- trigonal RhAgK2H6 [#164]: HISS elastic constant C33 124.6 GPa, elastic constant C44 3.13 GPa, Poisson's ratio (Hill average) 0.283
- rhombohedral ordered ZnS0.75Te0.25 [#160]: PBE0 calculated band gap 1.8 eV
- orthorhombic-I HfO2 [Pbca]: MACE-MPA-0 (machine-learned potential) volume 11 Å³/atom; vs measured: volume 11.04 Å³/atom (diffraction)
- orthorhombic ordered Mg0.2Hg0.8S0.2Te0.8 [#44], uniaxial strain ε = -1% along [001]: GGA-PBEsol energy relative to the unstrained cell 0.198 meV/atom, uniaxial stress, positive in tension -0.196 GPa
- trigonal Zn2AlSrSi2 [#164], lattice parameters set to SrMgZn2Si2 values: GGA-PBEsol resistivity times mean free path, ρλ (along c) 55.06 10⁻¹⁶ Ω m²
- tetragonal Ga2AgZr [#123]: r2SCAN meta-GGA density of states within about 0.2 eV of the Fermi level 0.330 states/eV per atom
- L12 Ir3Ta [#221], P = 2 GPa: GGA-PBEsol (remark: without LO-TO splitting) top optical phonon 182 cm-1
- tetragonal YSr2 [#139]: GGA-PBEsol volume 42 Å³/atom
- LaCu [R-3m], on the lattice of SrCu: GGA-PBEsol (remark: doubtful) mean Fermi velocity 2.577 10⁵ m/s, Drude plasma energy (mean over directions) 2.558 eV, Drude plasma energy (in the basal plane) 2.782 eV
- AgCdI3 [C2/m]: PBEsol+D3(BJ) lowest optical phonon at the zone centre (negative if imaginary) -29.17 cm⁻¹
- rhombohedral MoTa4 [#166]: HSE06 hybrid DFT calculated band gap 0.0 eV
- orthorhombic Au2KPSe4 [#23], P = 1.5 GPa: GGA-PBEsol (remark: without LO-TO splitting) top optical phonon 411 cm-1
- rhombohedral AlCd3ScO6 [#160], P = 12 GPa: HSE06 hybrid DFT lattice constant a 3.268 Å, lattice constant c 44.14 Å, density 6.166 g/cm³, mean distance to the nearest neighbour 2.009 Å, shortest distance from Al to its first shell of neighbours 1.816 Å, longest distance from Al to its first shell of neighbours 1.887 Å
- orthorhombic ordered Sr1.5Ca0.5SO [#65]: MS-PBEl volume 23 Å³/atom
- BaZnO2 [P3121], -2.4% uniaxial strain along [0001]: GGA-PBEsol lowest optical phonon at the zone centre (negative if imaginary) 72.76 cm⁻¹, mean electronic relative permittivity 4.266, long-wavelength refractive index (mean over directions) 2.065, birefringence (extraordinary less ordinary index) 0.004
- orthorhombic ordered Cs0.2Rb0.8Cl [#71]: r²SCAN+D4 lowest optical phonon at the zone centre (negative if imaginary) 33.91 cm⁻¹, mean electronic relative permittivity 2.275, long-wavelength refractive index (mean over directions) 1.508
- orthorhombic BSeF [#38]: rVV10 bulk modulus 20 GPa
- tetragonal BiIn2Ni4Ti4Sb [#82], -1.5% (001) biaxial strain: CHGNet 0.3.0 (machine-learned potential) lowest optical phonon at the zone centre (negative if imaginary) 48.42 cm⁻¹
- rhombohedral ordered RhBiSe0.75S0.25 [#146]: GGA-PBEsol volume 20 Å³/atom
- tetragonal Sc4YLa3Sb4 [#107], under +5.4% shear between [001] and [100]: r2SCAN meta-GGA density of states within about 0.4 eV of the Fermi level 0.975 states/eV per atom, energy relative to the unstrained cell 8.428 meV/atom, shear stress 1.750 GPa
- monoclinic In2SrBa2AsP3 [#8]: rev-vdW-DF2 (remark: doubtful: it includes the strain energy of another functional's geometry) energy of mixing from Ba2SrIn2As4 and Ba2SrIn2P4 in the C2/m structure 5.633 meV/atom
- monoclinic ordered Rb0.25K0.5Na0.25I [#10]: GGA-PBEsol transverse speed of sound in a polycrystal 1.352 km/s, elastic Debye temperature 129.2 K
- trigonal Ba3OS2 [#164], uniaxial strain ε = +0.8% along [1-100]: HSE06 hybrid DFT mean transverse strain -0.283 %
- Ge7SSe5Te [R3m]: DFT-LDA calculated smallest direct gap 0.337 eV